DFT results

We ran MACE-MPA-0 (machine-learned potential) on InGa<sub>5</sub>As<sub>5</sub>Sb [P3m1] and found that its arithmetic mean of the Voigt and Reuss shear moduli is 26.59 GPa, its VRH Young's modulus is 68.41 GPa, its elastic constant C<sub>11</sub> is 87.98 GPa, its elastic constant C<sub>12</sub> is 39.91 GPa, its elastic constant C<sub>13</sub> is 26.61 GPa and its elastic constant C<sub>33</sub> is 119.9 GPa. When In<sub>2</sub>Ga<sub>2</sub>NAs<sub>3</sub> [Pm] is calculated with DFT-PBEsol (remark: doubtful), the arithmetic mean of the Voigt and Reuss shear moduli is 33.80 GPa, the VRH Young's modulus is 87.58 GPa, the ν (Hill average) is 0.296, the calculated Vickers hardness (empirical relation) is 5.103 GPa, the longitudinal sound velocity v<sub>l</sub> (polycrystalline) is 4.482 km/s and the isotropic aggregate V<sub>S</sub> is 2.414 km/s. We ran MACE-MPA-0 (machine-learned potential) on PtNiCu<sub>2</sub> [R-3m] and found that its arithmetic mean of the Voigt and Reuss shear moduli is 65.37 GPa, its VRH Young's modulus is 173.8 GPa, its elastic constant C<sub>11</sub> is 296.6 GPa, its elastic constant C<sub>12</sub> is 134.8 GPa, its elastic constant C<sub>13</sub> is 99.08 GPa and its elastic constant C<sub>33</sub> is 270.8 GPa. We ran PET-OMat-S (machine-learned potential) on Fe<sub>4</sub>CoMn [Pm] and found that its arithmetic mean of the Voigt and Reuss shear moduli is 82.36 GPa and its VRH Young's modulus is 211.2 GPa. When Pd [Fm-3m] is calculated with GFN1-xTB (tight binding), the arithmetic mean of the Voigt and Reuss shear moduli is 8.19 GPa, the VRH Young's modulus is 24.13 GPa, the elastic constant C<sub>11</sub> is 151.1 GPa, the elastic constant C<sub>12</sub> is 148.8 GPa, the elastic constant C<sub>44</sub> is 21.99 GPa and the ν (Hill average) is 0.473. Experimentally, it has a shear modulus of 44.1 GPa (polycrystal, 293 K), a Young's modulus of 117 GPa (fcc), a C11 of 224 GPa (fcc), a C12 of 176 GPa (fcc, 298 K), a C44 of 71.73 GPa (single crystal, 300 K) and a Poisson's ratio of 0.393 (polycrystal, 291 K, cast). When KBa<sub>4</sub>Sb<sub>3</sub>O [I4/mcm] is calculated with SevenNet-0 (machine-learned potential), the arithmetic mean of the Voigt and Reuss shear moduli is 9.25 GPa, the VRH Young's modulus is 23.89 GPa, the elastic constant C<sub>11</sub> is 30.80 GPa, the elastic constant C<sub>12</sub> is 9.26 GPa, the elastic constant C<sub>13</sub> is 14.75 GPa and the elastic constant C<sub>33</sub> is 34.50 GPa. When Sc<sub>2</sub>Se<sub>3</sub> [R-3m] is calculated with PET-OMat-S+D3(BJ) (machine-learned potential), the arithmetic mean of the Voigt and Reuss shear moduli is 23.69 GPa, the VRH Young's modulus is 58.96 GPa, the elastic constant C<sub>11</sub> is 97.71 GPa, the elastic constant C<sub>12</sub> is 25.08 GPa, the elastic constant C<sub>13</sub> is 16.09 GPa and the elastic constant C<sub>33</sub> is 53.41 GPa. When ZnIn6SiN8 [P3m1] is calculated with GFN1-xTB (tight binding), the arithmetic mean of the Voigt and Reuss shear moduli is 29.02 GPa, the VRH Young's modulus is 77.27 GPa, the elastic constant C<sub>11</sub> is 117.3 GPa, the elastic constant C<sub>12</sub> is 58.98 GPa, the elastic constant C<sub>13</sub> is 52.02 GPa and the elastic constant C<sub>33</sub> is 126.0 GPa. We ran SevenNet-l3i5 (machine-learned potential) on LaB12Si [P4/mmm] and found that its arithmetic mean of the Voigt and Reuss shear moduli is 46.12 GPa, its VRH Young's modulus is 126.4 GPa, its elastic constant C<sub>11</sub> is 348.1 GPa, its elastic constant C<sub>12</sub> is 68.72 GPa, its elastic constant C<sub>13</sub> is 65.58 GPa and its elastic constant C<sub>33</sub> is 370.4 GPa. When IrCoNiSi<sub>6</sub> [Imm2] is calculated with MACE-MPA-0 (machine-learned potential), the arithmetic mean of the Voigt and Reuss shear moduli is 45.35 GPa and the VRH Young's modulus is 125.0 GPa. When Ag<sub>5</sub>CuSn<sub>2</sub> [Pm] is calculated with PET-MAD-S 1.6 (machine-learned potential), the arithmetic mean of the Voigt and Reuss shear moduli is 21.47 GPa and the VRH Young's modulus is 59.31 GPa. When CaTa<sub>2</sub>O<sub>6</sub> [P4<sub>2</sub>/mnm] is calculated with MACE-MPA-0 (machine-learned potential), the arithmetic mean of the Voigt and Reuss shear moduli is 80.58 GPa, the VRH Young's modulus is 209.3 GPa, the elastic constant C<sub>11</sub> is 241.3 GPa, the elastic constant C<sub>12</sub> is 142.7 GPa, the elastic constant C<sub>13</sub> is 106.5 GPa and the elastic constant C<sub>33</sub> is 379.3 GPa.